First-principles data

Crystal, Space group, System, Theory, Remark, Result, experimental value
La₅Ni₂Si₃, "P2₁/m, no. 11", -, r2SCAN, the magnetic order is undecided, maximum atomic magnetic moment μ_max 0.11 Bohr magnetons; spontaneous magnetization 0.03 T; spin polarization ratio at the Fermi energy (absolute value) 22 %, -
GaAlO₃, "R3c, no. 161", -, HSE06, -, calculated minimum direct energy gap 6.01 eV; calculated band gap with SOC 5.92 eV; ρ_calc 5.33 g/cm3; decomposition energy ΔEd (compound minus competing phases) 20 meV atom⁻¹, "GaAlO3 (alloy, R-3c): band gap 6.45 eV (film, XPS energy-loss onset)"
Nb₂MoCN₂, "Amm2, no. 38", -, PBEsol, -, bulk modulus B 348 GPa, -
Mg25SnSe27, I4mm, interstitial Li, r²SCAN+rVV10, may include the filling of a band, Li binding energy (one added atom) 2.39 eV; voltage for inserting one lithium atom 2.39 V, -
PaAl₃, "Pm-3m, no. 221", -, r2SCAN, -, E_form -0.25 eV atom⁻¹, -
Re₅B₂P(111) surface, "I4/mcm, no. 140", -, r2SCAN, -, work function φ 4.79 eV, -
Ca₁₂Mg₆Sb₄As₂S₉, "C2/m, no. 12", neutral S vacancy, r²SCAN+rVV10, -, change in total cell magnetization due to one vacancy 0.00 Bohr magnetons, -
Mg₃ZnO₄, "C2/m, no. 12", -, r2SCAN, -, E_form -2.62 eV atom⁻¹, -
Ba₁₆O₁₅(O₂), "I4/mmm, no. 139", -, r2SCAN, -, ρ_calc 5.92 g/cm3; decomposition energy ΔEd (compound minus competing phases) 10 meV atom⁻¹; cohesive energy per atom 5.14 eV atom⁻¹, -
MgAl2Ta2WN6, Cmcm, (310) surface, r2SCAN, -, surface energy 2.52 J m-2, -
GeTe2, P-3m1, -, r²SCAN+rVV10, -, energy per unit area required to peel a layer from the bulk 24.7 meV/Å^2; exfoliation energy without dispersion correction 9 meV/Å^2, -
tricobalt boride(001) surface, "Pnma, no. 62", -, r2SCAN, -, work function φ 4.74 eV, -
KTlLa₂Se₄, "R-3m, no. 166", -, r²SCAN+rVV10, -, modulus of rigidity 22 GPa; elastic modulus (E) 55 GPa, -
Na2BaBi3TcO13, P-3, -, vdW-DF-cx, -, calculated Eg 1.44 eV, -
C6H8O2N2S, P-1, -, r²SCAN+rVV10, -, cell volume per atom 9.5 Å³ per atom, "volume 10.24 Å³/atom (295 K, diffraction)"
alpha-disodium molybdate, -, -, r²SCAN+U+rVV10, -, calculated Eg 4.89 eV, "optical gap 4.57 eV (absorption edge from [F(R)hv]^2 plot, UV-Vis diffuse reflectance)"
calcium dioxide, "C2/c, no. 15", -, r²SCAN+rVV10, -, bulk modulus B 107 GPa, -
TlLa₃O₆, "Ia-3, no. 206", -, r2SCAN, -, cell volume per atom 17.6 Å³ per atom, -
Ti₃Mo₄PtB₈, "Pmmm, no. 47", element: Pt, r2SCAN, -, γ (most stable face and termination) 2.16 J m-2; electron work function for the energetically most favorable surface orientation and termination 5.15 eV; Pt fraction of the lowest-energy surface in top view 82 %, -
KTaTeO₆(211) surface, "Imma, no. 74", -, r2SCAN, may be polar, surface energy 1.11 J m-2, -
HgSc₂Se₄(311) surface, "Fd-3m, no. 227", -, r2SCAN, -, surface energy 0.54 J m-2, -
Cu₆P₂Se₅S₃, "Pm, no. 6", -, a fit to the RPA's screening (on r²SCAN's bands), -, screening parameter μ 1.27 Å⁻¹, -
Zn₅Ni₂₄MnO₃₀(100) surface, "C2/m, no. 12", -, r²SCAN+U, -, surface energy 1.77 J m-2, -
(CH₄)₈(CS₂), "C2, no. 5", -, HSE06, -, calculated Eg 4.87 eV, -